compound  space group  system  theory  result  expt.
trigonal Ga1 Ge2 Sb1 Te5  P3m1  +0.8% biaxial strain in the (0001) plane  rev-vdW-DF2  unit cell dimension a 4.228 Å; cell parameter along the c axis 16.61 Å; mass density 6.292 g/cm³; mean distance to the closest neighbouring atom 2.936 Å; shortest Sb–neighbor distance in the first coordination shell 3.009 Å; maximum distance from Sb to its first-shell neighbors 3.194 Å  -
ZrTi3O8  C2/m  at 6 GPa  DFT (LDA)  unit cell dimension a 9.072 Å; cell length b 5.989 Å; cell parameter along the c axis 4.601 Å; mass density 4.820 g/cm³; mean distance to the closest neighbouring atom 1.935 Å  -
monoclinic silver orthovanadate  -  -0.75% biaxial strain in the (001) plane  DFT-r2SCAN  unit cell dimension a 10.01 Å; cell length b 4.947 Å; cell parameter along the c axis 10.28 Å; mass density 6.343 g/cm³; mean distance to the closest neighbouring atom 1.910 Å; shortest Ag–neighbor distance in the first coordination shell 2.159 Å  Ag3VO4 (C2/c): a = 10.176, b = 4.978, c = 10.214 Å (single crystal, 100 K, single-crystal X-ray diffraction, on the paper's own axes)
orthorhombic C2 Ge4 Si3 Sn3  Pmm2  +2% biaxial strain in the (100) plane  DFT-r2SCAN  unit cell dimension a 3.740 Å; cell length b 3.955 Å; cell parameter along the c axis 16.68 Å; mass density 5.082 g/cm³; mean distance to the closest neighbouring atom 2.322 Å; shortest Ge–neighbor distance in the first coordination shell 2.371 Å  -
β-cristobalite silica  Fd-3m  -  DFT (LDA)  unit cell dimension a 7.426 Å; mass density 1.949 g/cm³; mean distance to the closest neighbouring atom 1.608 Å  a = 7.12 Å (cristobalite (C9 type)), density 2.2 g/cm³ (β-cristobalite)
alpha-Sn  Fd-3m  +1% biaxial strain in the (111) plane  DFT (LDA)  unit cell dimension a 6.505 Å; mass density 5.731 g/cm³; mean distance to the closest neighbouring atom 2.809 Å; shortest Sn–neighbor distance in the first coordination shell 2.809 Å; maximum distance from Sn to its first-shell neighbors 2.819 Å; perpendicular strain ε_⊥ along the (111) normal -0.706 %  unstrained Sn (α (gray), Fd-3m): density 5.77 g/cm³ (293 K); unstrained Sn (α, Fd-3m): a = 6.489 Å
monoclinic Mo1 Nb1 Sc1 V1  Pm  -  DFT-PBE  unit cell dimension a 2.828 Å; cell length b 4.463 Å; cell parameter along the c axis 5.503 Å; mass density 6.926 g/cm³; mean distance to the closest neighbouring atom 2.713 Å; lattice angle β of the conventional cell 100.6 deg  -
theta-alumina  -  +1% biaxial strain in the (001) plane  DFT-PBE  unit cell dimension a 12.05 Å; cell length b 2.969 Å; cell parameter along the c axis 5.645 Å; mass density 3.459 g/cm³; mean distance to the closest neighbouring atom 1.807 Å; shortest Al–neighbor distance in the first coordination shell 1.771 Å  Al2O3 (C2/m): a = 11.795, b = 2.91, c = 5.621 Å (powder, diffraction structure refinement, on the paper's own axes); unstrained Al2O3 (θ, C2/m): density 3.69 g/cm³
orthorhombic Co3 Ni1 Si8  Cmmm  -  DFT-PBE  unit cell dimension a 7.584 Å; cell length b 10.75 Å; cell parameter along the c axis 3.796 Å; mass density 4.939 g/cm³; mean distance to the closest neighbouring atom 2.313 Å; shortest Co–neighbor distance in the first coordination shell 2.307 Å  -
GaAl3S4  I-42m  at 5 GPa  DFT-PBEsol  unit cell dimension a 7.002 Å; cell parameter along the c axis 5.710 Å; mass density 3.309 g/cm³; mean distance to the closest neighbouring atom 2.406 Å; shortest S–neighbor distance in the first coordination shell 2.252 Å; maximum distance from S to its first-shell neighbors 2.275 Å  -
rhombohedral In3 Te4  R-3m  -  PBE+D3(BJ)  unit cell dimension a 4.285 Å; cell parameter along the c axis 39.91 Å; mass density 6.710 g/cm³; mean distance to the closest neighbouring atom 2.950 Å; shortest In–neighbor distance in the first coordination shell 2.886 Å; maximum distance from In to its first-shell neighbors 3.189 Å  a = 4.27, c = 40.9 Å (hR7)
monoclinic Al1 Ga1 In2 O6  Cm  +0.75% uniaxial strain along [010]  DFT (LDA)  unit cell dimension a 11.85 Å; cell length b 3.157 Å; cell parameter along the c axis 5.932 Å; mass density 6.363 g/cm³; mean distance to the closest neighbouring atom 1.911 Å; shortest O–neighbor distance in the first coordination shell 1.811 Å  -
MoCoGe  P-62m  -  DFT-PBE  unit cell dimension a 6.090 Å; cell parameter along the c axis 3.820 Å; mass density 9.239 g/cm³; mean distance to the closest neighbouring atom 2.442 Å  -
trigonal Mg2 O8 V3  P31c  -  PBE+U  unit cell dimension a 5.915 Å; cell parameter along the c axis 9.493 Å  -
CdHgSe2  P4/mmm  started as P4/mmm  DFT-r2SCAN  unit cell dimension a 4.049 Å; cell parameter along the c axis 5.716 Å; mass density 8.345 g/cm³; mean distance to the closest neighbouring atom 2.858 Å; smallest separation between any mercury atom and another atom 2.858 Å  -
monoclinic Cu6 S5 Se1  Cm  -0.8% biaxial strain in the (010) plane  DFT-r2SCAN  unit cell dimension a 6.573 Å; cell length b 3.800 Å; cell parameter along the c axis 16.34 Å; mass density 5.049 g/cm³; mean distance to the closest neighbouring atom 2.211 Å; shortest Se–neighbor distance in the first coordination shell 2.238 Å  -